- Hf3ZrSSe7 in P3m1, Te substituting for Se (site 7 of 7), 1 in 21: HSE06+D3(BJ) theoretical widest gap near the Fermi level 0.724 eV, theoretical gap between filled and empty levels 0.724 eV
- Zr2Pt2GaBi in I-42d, Ge substituting for Ga, 1 in 4: rev-vdW-DF2 theoretical widest gap near the Fermi level 0.921 eV, theoretical gap between filled and empty levels 0.000 eV
- eulytine (Bi4Si3O12), Te on the Si site (Te_Si), site fraction 1/6: DD-PBE0 theoretical widest gap near the Fermi level 4.517 eV, theoretical gap between filled and empty levels 4.517 eV; vs measured: undoped Bi4Si3O12 (I-43d): optical gap 4.35 eV (single crystal, transmission cut-off wavelength)
- GaTaO4 in I4_1md, #109, Nb on the Ta site (Nb_Ta), site fraction 1/8: RS-DDH theoretical widest gap near the Fermi level 4.371 eV, theoretical gap between filled and empty levels 4.371 eV; vs measured: undoped GaTaO4 (P2/c): band gap 4.61 eV (powder, diffuse reflectance)
- B-type Gd2O3, Ce on the Gd site (Ce_Gd) (site 2 of 3), site fraction 1/12: HSE theoretical widest gap near the Fermi level 2.949 eV, theoretical gap between filled and empty levels 2.131 eV, net spin moment of the cell 78 μB, largest spin moment on one atom 6.849 μB; vs measured: Gd2O3 (C2/m): optical gap 5.1 eV (roughly, at an unstated temperature, by electron energy-loss spectroscopy, on a thinned polycrystal)
- ZnAl2SeTe3 in P1: B1WC (remark: doubtful: the k-points may have missed a band edge, or a crossing of bands) theoretical widest gap near the Fermi level 2.491 eV, theoretical gap between filled and empty levels 2.491 eV
- ThS2 in Fm-3m, #225, neutral S vacancy defect (Vac_S), calculated in a cell of 48 atoms: GGA-PBEsol theoretical widest gap near the Fermi level 2.061 eV, theoretical gap between filled and empty levels 0.102 eV
- ordered WSe1.5Te0.5 in Pmm2, #25, vanadium on the W site (site 1 of 4), site fraction 1/8: r2SCAN+rVV10 theoretical widest gap near the Fermi level 0.796 eV, theoretical gap between filled and empty levels 0.000 eV
- Ruddlesden-Popper Ba2ZrO4, Ti on the Zr site (Ti_Zr), site fraction 1/5: HSEsol theoretical widest gap near the Fermi level 4.181 eV, theoretical gap between filled and empty levels 4.181 eV
- ordered Ga0.6Al0.4B2P3 in P1, #1, distant pair: r2SCANh theoretical widest gap near the Fermi level 1.423 eV, theoretical gap between filled and empty levels 1.423 eV
- Li2PdTeO6 in R3, #146, neutral O vacancy defect (Vac_O) (site 1 of 2), calculated in a cell of 40 atoms: LDA theoretical widest gap near the Fermi level 1.113 eV, theoretical gap between filled and empty levels 1.113 eV
- ordered W0.5Mo0.5STe in Pm, #6, As on the Te site (As_Te) (site 2 of 4), site fraction 1/8: HSE theoretical widest gap near the Fermi level 0.460 eV, theoretical gap between filled and empty levels 0.000 eV
- scheelite-type BaWO4 in I41/a, Fe substituting for W, 1 in 4: r²SCAN theoretical widest gap near the Fermi level 1.851 eV, theoretical gap between filled and empty levels 1.851 eV
- Zn3BPO7 in Cm, Fe substituting for Zn (site 1 of 3), 1 in 12: DD-RSH-CAM theoretical widest gap near the Fermi level 6.006 eV, theoretical gap between filled and empty levels 6.006 eV, net spin moment of the cell 4 μB, largest spin moment on one atom 3.669 μB
- triclinic CaGe2O5, W on the Ca site (W_Ca), site fraction 1/4: r²SCAN (remark: doubtful: the moment doesn't fit the electron count, so bands are partly filled on this k-mesh) theoretical widest gap near the Fermi level 1.960 eV, theoretical gap between filled and empty levels 0.000 eV
- K2ZnTe2 in C2/c, #15, neutral Te vacancy defect (Vac_Te), calculated in a cell of 30 atoms: HSE theoretical widest gap near the Fermi level 2.084 eV, theoretical gap between filled and empty levels 2.084 eV; vs measured: undoped K2ZnTe2 (Ibam): band gap 3.0 eV (powder, optical)
- orthorhombic Sb2Se3 in Pnma, #62, P on the Se site (P_Se) (3-fold site), site fraction 1/24: rev-vdW-DF2 theoretical widest gap near the Fermi level 0.668 eV, theoretical gap between filled and empty levels 0.000 eV; vs measured: undoped Sb2Se3 (Pnma): band gap 1.2 eV (300 K)
- Sn3GeO8 in Immm, neutral Li interstitial, 24-atom cell: WC theoretical widest gap near the Fermi level 1.088 eV, theoretical gap between filled and empty levels 0.000 eV
- VIn15Se16 in P3m1, #156: HSE06+D3(BJ) theoretical widest gap near the Fermi level 1.232 eV, theoretical gap between filled and empty levels 1.232 eV, largest spin moment on one atom 2.030 μB
- Ga7P2As3Sb2 in P1, Be substituting for Ga (site 7 of 7), 1 in 14: HSE theoretical widest gap near the Fermi level 0.713 eV, theoretical gap between filled and empty levels 0.000 eV
- InGeO3 in P-31m, #162: LDA theoretical widest gap near the Fermi level 1.262 eV, theoretical gap between filled and empty levels 1.262 eV
- Mg2ZnSn5O8 in Pmm2, In substituting for Mg (site 2 of 2), 1 in 4: B3PW91 theoretical widest gap near the Fermi level 1.404 eV, theoretical gap between filled and empty levels 0.000 eV
- BeZn3Te4 in P3m1, Ag substituting for Be, 1 in 4: HSE theoretical widest gap near the Fermi level 2.209 eV, theoretical gap between filled and empty levels 0.000 eV
- AcBr2I in Cmcm, #63, neutral antisite Br on the I sublattice (Br_I), calculated in a cell of 24 atoms: HISS theoretical widest gap near the Fermi level 4.338 eV, theoretical gap between filled and empty levels 4.338 eV
- ZrBr2I2 in P-1, #2: LDA theoretical widest gap near the Fermi level 1.930 eV, theoretical gap between filled and empty levels 1.930 eV
- chalcopyrite CuGaS2 in I-42d, #122, Se on the S site (Se_S), site fraction 1/16: HSE theoretical widest gap near the Fermi level 2.127 eV, theoretical gap between filled and empty levels 2.127 eV; vs measured: undoped CuGaS2 (chalcopyrite, I-42d): band gap 2.43 eV (300 K)
- rhombohedral GeTe, Co on the Ge site (Co_Ge), site fraction 1/16: HSE (remark: doubtful: the moment doesn't fit the electron count, so bands are partly filled on this k-mesh) theoretical widest gap near the Fermi level 0.738 eV, theoretical gap between filled and empty levels 0.000 eV, net spin moment of the cell 1.751 μB, largest spin moment on one atom 1.882 μB; vs measured: undoped GeTe (R3m): optical gap 0.5 eV
- Cd5S3Te2 in Cm, P substituting for S (site 2 of 3), 1 in 9: HSE (remark: doubtful) theoretical widest gap near the Fermi level 1.119 eV, largest spin moment on one atom 0.076 μB; vs measured: CdS0.6Te0.4 (alloy): optical gap 1.54 eV (film, direct allowed transition, Tauc plot)
- Ge3Si4 in R-3m, #166: HSE theoretical widest gap near the Fermi level 0.980 eV, theoretical gap between filled and empty levels 0.980 eV
- CsLi2H3O3 in P2_1/m, #11, Rb on the Cs site (Rb_Cs), site fraction 1/4: HSE theoretical widest gap near the Fermi level 5.982 eV, theoretical gap between filled and empty levels 5.982 eV
- Ba2Pd4SbS7 in P1, middle pair: HSE theoretical widest gap near the Fermi level 0.599 eV, theoretical gap between filled and empty levels 0.599 eV
- BaLa2MnS5 in I4/mcm, #140, Lu on the La site (Lu_La), site fraction 1/8: B1WC (remark: not the ground state) theoretical widest gap near the Fermi level 1.619 eV, theoretical gap between filled and empty levels 1.619 eV, net spin moment of the cell 20 μB, largest spin moment on one atom 4.172 μB